DFT results

| crystal | space group | system | theory | result | measured |
|---|---|---|---|---|---|
| LaSbFe2O6 | R32 | - | SCAN | magnetic moment 0.89 Bohr magnetons per atom | - |
| NiCu5 | R-3m | - | MACE-MPA-0 (machine-learned potential) | volume 14.3 Å³/atom | - |
| Li2TaNbO6 | R-3 | +2% biaxial strain in the (0001) plane, other dimensions held | PBE0@PBE | computed bandgap energy 5.37 eV | - |
| In2Si2O7 (indium disilicate) | C2/m | +1% isotropic strain within the (001) plane | PBE | volume 12.6 Å³/atom | unstrained In2Si2O7 (C2/m): volume 11.89 Å³/atom (300 K, diffraction) |
| CsGeI2Br | P4/mmm | - | r2SCAN | conduction-band effective mass 0.10 m_0 | - |
| CdCoBr4 | - | 2D sheet | PBE | unit-cell edge length a 3.902 Å; unit-cell parameter b 6.860 Å; mean nearest-neighbour distance 2.651 Å; thickness d from the bottommost to the topmost atom 3.032 Å; distance from cadmium to the closest atom in its first coordination shell 2.790 Å; distance from Cd to its farthest first-shell neighbor 2.802 Å | - |
| VReS4 | - | 2D sheet | PBE | E_vac − E_VBM 5.63 eV | - |
| ferroelectric LiTaO3 | R3c | - | PBEsol | volume 10.5 Å³/atom | volume 10.56 Å³/atom (diffraction) |
| Ba2TiVO6 | P4/mmm | uniaxial strain ∥ [001]: +1% | r2SCAN | computed bandgap energy 0.00 eV | - |
| ordered In0.5Ga0.5P0.5As0.5 | P3m1 | -2.4% (0001) biaxial strain, out-of-plane dimension fixed | PBEsol | computed bandgap energy 0.00 eV | - |
| CoAg | Cmmm | - | PW91 | magnetic moment 0.83 Bohr magnetons per atom | - |
| ordered CdS0.5Se0.5 | P-4m2 | uniaxial strain ∥ [100]: -2% | PBE | lowest zone-centre optic mode frequency (negative when imaginary) 45.97 1/cm | - |
| IrTiSi4 | R-3m | P = 2 GPa | PBE | volume 15.7 Å³/atom | - |
| Ba2SrTi3O9 | P4/mmm | -0.5% uniaxial strain along [001] | MACE-MPA-0 (machine-learned potential) | volume 12.8 Å³/atom | - |
| Pb3ZrTi2O9 | Pmm2 | +1% isotropic strain within the (001) plane | SevenNet-l3i5 (machine-learned potential) | strain energy per atom 0.779 meV per atom; average in-plane normal stress (+ tensile, − compressive) 0.868 GPa | - |
| ZrNbSi2 | Pmmm | - | PET-OMAD-S (machine-learned potential) | lowest zone-centre optic mode frequency (negative when imaginary) -86.69 1/cm | - |